First-principles data

Q: What does GGA-PBEsol give for KFeCl₃ (No. 62) (biaxially strained by +0.75% in the (010) plane)?
A: The unit-cell parameter a is 8.648 Å, the lattice constant b is 3.644 Å, the lattice constant c is 14.29 Å, the volumetric mass density is 2.968 g/cm³, the mean nearest-neighbour distance is 2.555 Å and the shortest bond length from K to its first coordination sphere is 3.132 Å.
When KFeCl3 (Pnma) is measured, a = 8.712, b = 3.845, c = 14.15 Å (diffraction, on the paper's own axes).

Q: What does GGA-PBE give for TiCoNiSi₆ (No. 156) (uniaxial [112̄0] strain of -1%)?
A: The unit-cell parameter a is 3.697 Å, the lattice constant c is 10.87 Å, the volumetric mass density is 4.344 g/cm³, the mean nearest-neighbour distance is 2.335 Å, the shortest bond length from Ti to its first coordination sphere is 2.608 Å and the maximum first-shell bond length around titanium is 2.846 Å.

Task: estimate the GGA-PBE result for Ga₂AlAs₃ (No. 119) (biaxially strained by +1% in the (001) plane).
Answer: unit-cell parameter a 4.107 Å, lattice constant c 17.03 Å, volumetric mass density 4.522 g/cm³, mean nearest-neighbour distance 2.494 Å, shortest bond length from As to its first coordination sphere 2.489 Å and maximum first-shell bond length around arsenic 2.502 Å

Q: What does GGA-PBE give for MnRh₂Cu₂ (No. 123)?
A: The unit-cell parameter a is 3.069 Å and the lattice constant c is 13.99 Å.

Q: What does GGA-PBE give for LuFeSn₃Ge (No. 65)?
A: The unit-cell parameter a is 4.283 Å, the lattice constant b is 28.27 Å and the lattice constant c is 4.392 Å.

Task: estimate the GGA-PBE result for ordered Ge₀.₅Sn₀.₅C (No. 160) (uniaxial [0001] strain of +1.6%).
Answer: unit-cell parameter a 3.419 Å, lattice constant c 17.82 Å, volumetric mass density 5.947 g/cm³, mean nearest-neighbour distance 1.846 Å, shortest bond length from Ge to its first coordination sphere 2.103 Å and maximum first-shell bond length around germanium 2.103 Å

Q: What does GGA-PBEsol give for ordered Sr₀.₂₅Ca₀.₇₅F₂ (No. 221) (uniaxial [111] strain of +1%)?
A: The unit-cell parameter a is 5.522 Å, the volumetric mass density is 3.549 g/cm³, the mean nearest-neighbour distance is 2.373 Å, the shortest bond length from F to its first coordination sphere is 2.366 Å, the maximum first-shell bond length around fluorine is 2.834 Å and the mean lateral strain ε_lat is -0.325 %.

Task: estimate the GGA-PBE result for CoNi2TeO6 (R3).
Answer: unit-cell parameter a 5.164 Å, lattice constant c 13.97 Å, volumetric mass density 6.174 g/cm³, mean nearest-neighbour distance 2.013 Å and maximum first-shell bond length around tellurium 2.024 Å

Task: estimate the GGA-PBE result for Hf₃AlN (No. 63).
Answer: unit-cell parameter a 3.318 Å, lattice constant b 11.39 Å, lattice constant c 8.890 Å, volumetric mass density 11.40 g/cm³, mean nearest-neighbour distance 2.371 Å and shortest bond length from N to its first coordination sphere 2.240 Å
As measured, Hf3AlN (phase not stated) has a density of 11.2 g/cm³ (ceramic).

Task: estimate the GGA-PBEsol result for ordered SrZr₀.₅Ti₀.₅O₃ (No. 123).
Answer: unit-cell parameter a 4.029 Å, lattice constant c 7.990 Å, volumetric mass density 5.253 g/cm³ and mean nearest-neighbour distance 2.130 Å

Task: estimate the GGA-PBE result for Nb2VN3 (Pmn21).
Answer: unit-cell parameter a 2.906 Å, lattice constant b 8.424 Å, lattice constant c 5.014 Å, volumetric mass density 7.544 g/cm³ and mean nearest-neighbour distance 2.155 Å

Task: estimate the GGA-PBE result for Ho₉Cr₄Pd (No. 194).
Answer: unit-cell parameter a 9.195 Å and lattice constant c 9.250 Å

Task: estimate the GGA-PBEsol result for Nb₂TiVO₈ (No. 8).
Answer: unit-cell parameter a 12.25 Å, lattice constant b 3.900 Å, lattice constant c 6.575 Å, volumetric mass density 4.558 g/cm³, mean nearest-neighbour distance 1.894 Å and conventional unit-cell parameter β 106.8 °

Task: estimate the PBE+U result for GdNdNi₁₂P₇ (No. 174).
Answer: unit-cell parameter a 9.063 Å and lattice constant c 3.726 Å

Q: What does GGA-PBEsol give for CoVAs₂ (No. 31)?
A: The unit-cell parameter a is 3.395 Å, the lattice constant b is 5.470 Å, the lattice constant c is 6.083 Å, the volumetric mass density is 7.635 g/cm³ and the mean nearest-neighbour distance is 2.390 Å.

Q: What does PBE+D3(BJ) give for Mo2S3Se (R3m) (-1% biaxial strain in the (0001) plane)?
A: The unit-cell parameter a is 3.152 Å, the lattice constant c is 36.58 Å, the volumetric mass density is 5.809 g/cm³, the mean nearest-neighbour distance is 2.415 Å, the shortest bond length from S to its first coordination sphere is 2.389 Å and the maximum first-shell bond length around sulfur is 2.400 Å.

Task: estimate the rev-vdW-DF2 result for VSn₂S₆ (No. 164) (uniaxial [0001] strain of +1.5%).
Answer: unit-cell parameter a 3.562 Å, lattice constant c 17.52 Å, volumetric mass density 4.147 g/cm³, mean nearest-neighbour distance 2.519 Å, shortest bond length from Sn to its first coordination sphere 2.562 Å and maximum first-shell bond length around tin 2.562 Å

Q: What does r²SCAN give for ordered In₀.₅Ga₀.₅N (No. 187)?
A: The unit-cell parameter a is 3.573 Å, the lattice constant c is 4.769 Å, the volumetric mass density is 6.696 g/cm³, the mean nearest-neighbour distance is 2.063 Å and the min. NN distance for Ga is 2.063 Å.

Task: estimate the r²SCAN result for tritungsten carbide (No. 62) (biaxially strained by -0.8% in the (010) plane).
Answer: unit-cell parameter a 5.509 Å, lattice constant b 7.609 Å, lattice constant c 4.939 Å, volumetric mass density 18.08 g/cm³, mean nearest-neighbour distance 2.167 Å and shortest bond length from W to its first coordination sphere 2.155 Å

Q: What does GGA-PBEsol give for Ag₅FBr₄ (No. 139)?
A: The unit-cell parameter a is 9.132 Å, the lattice constant c is 5.426 Å, the volumetric mass density is 6.443 g/cm³ and the mean nearest-neighbour distance is 2.561 Å.

Q: What does GGA-PBE give for orthorhombic ZnGeN2 (Pna21) (+1.2% biaxial strain in the (001) plane)?
A: The unit-cell parameter a is 5.577 Å, the lattice constant b is 6.574 Å, the lattice constant c is 5.220 Å, the volumetric mass density is 5.762 g/cm³, the mean nearest-neighbour distance is 1.932 Å and the shortest bond length from Zn to its first coordination sphere is 2.068 Å.
In the lab, ZnGeN2 (Pna21) shows a = 5.45 Å (powder, neutron diffraction, on the paper's own axes).

Task: estimate the r²SCAN result for ordered Ga₀.₁₂₅Al₀.₈₇₅As (No. 115) (biaxially strained by +3% in the (001) plane).
Answer: unit-cell parameter a 8.274 Å, lattice constant c 5.505 Å, volumetric mass density 3.780 g/cm³, mean nearest-neighbour distance 2.483 Å, shortest bond length from Al to its first coordination sphere 2.482 Å and maximum first-shell bond length around aluminum 2.486 Å

Task: estimate the GGA-PBE result for alpha-Hg₃S₂Cl₂.
Answer: unit-cell parameter a 9.202 Å, volumetric mass density 6.281 g/cm³, mean nearest-neighbour distance 2.583 Å, shortest bond length from S to its first coordination sphere 2.439 Å and maximum first-shell bond length around sulfur 2.439 Å
Experimentally, it has a = 8.94 Å (diffraction) and a density of 6.9 g/cm³ (α (corderoite), body-centred cubic, from X-ray cell).

Task: estimate the PBE+U result for GdRuAu₂Cu₈ (No. 194).
Answer: unit-cell parameter a 4.982 Å and lattice constant c 16.46 Å

Task: estimate the GGA-PBE result for Pb₃Sn₂Se₂Te₃ (No. 107) (P = 4 GPa).
Answer: unit-cell parameter a 4.388 Å, lattice constant c 31.03 Å, volumetric mass density 7.779 g/cm³, mean nearest-neighbour distance 3.028 Å, shortest bond length from Pb to its first coordination sphere 2.955 Å and maximum first-shell bond length around lead 3.298 Å

Task: estimate the GGA-PBEsol result for LiNbO3-type magnesium metasilicate (uniaxial [11̄00] strain of -2.4%).
Answer: unit-cell parameter a 4.767 Å, lattice constant c 12.49 Å, volumetric mass density 4.006 g/cm³, mean nearest-neighbour distance 1.798 Å, shortest bond length from Si to its first coordination sphere 1.748 Å and maximum first-shell bond length around silicon 1.876 Å
In the lab, unstrained MgSiO3 (enstatite (orthorhombic pyroxene), Pbca) shows a density of 3.198 g/cm³ (single crystal, 298 K).

Q: What does GGA-PBE give for SnAsF (No. 216) (P = 6 GPa)?
A: The unit-cell parameter a is 6.082 Å, the volumetric mass density is 6.279 g/cm³, the mean nearest-neighbour distance is 2.633 Å, the shortest bond length from As to its first coordination sphere is 2.633 Å, the maximum first-shell bond length around arsenic is 2.633 Å and the change in cell volume is -6.959 %.

Q: What does GGA-PBEsol give for CdZnO2 (P-4m2)?
A: The unit-cell parameter a is 3.366 Å, the lattice constant c is 4.906 Å, the volumetric mass density is 6.268 g/cm³, the mean nearest-neighbour distance is 2.036 Å, the shortest bond length from Cd to its first coordination sphere is 2.189 Å and the maximum first-shell bond length around cadmium is 2.189 Å.

Task: estimate the GGA-PBEsol result for Ti₄C₃ (No. 160) (uniaxial [0001] strain of -2%).
Answer: unit-cell parameter a 3.073 Å, lattice constant c 28.64 Å, volumetric mass density 4.839 g/cm³, mean nearest-neighbour distance 2.081 Å, shortest bond length from C to its first coordination sphere 2.048 Å and maximum first-shell bond length around carbon 2.212 Å

Task: estimate the GGA-PBEsol result for NaInI₂O₆ (No. 7) (biaxially strained by -1.5% in the (001) plane).
Answer: unit-cell parameter a 5.872 Å, lattice constant b 11.07 Å, lattice constant c 8.741 Å, volumetric mass density 3.844 g/cm³, mean nearest-neighbour distance 1.919 Å and shortest bond length from In to its first coordination sphere 1.937 Å

Q: What does GGA-PBE give for ordered K₀.₅Rb₁.₅NiO₂ (No. 38)?
A: The unit-cell parameter a is 5.935 Å, the lattice constant b is 5.941 Å, the lattice constant c is 13.07 Å, the volumetric mass density is 3.438 g/cm³, the mean nearest-neighbour distance is 2.165 Å and the shortest bond length from O to its first coordination sphere is 1.697 Å.

Q: What does GGA-PBEsol give for ordered Si₀.₅Ge₂.₅N₄ (No. 6) (biaxially strained by -1% in the (010) plane)?
A: The unit-cell parameter a is 7.888 Å, the lattice constant b is 3.067 Å, the lattice constant c is 7.903 Å, the volumetric mass density is 5.041 g/cm³, the mean nearest-neighbour distance is 1.798 Å and the shortest bond length from Si to its first coordination sphere is 1.727 Å.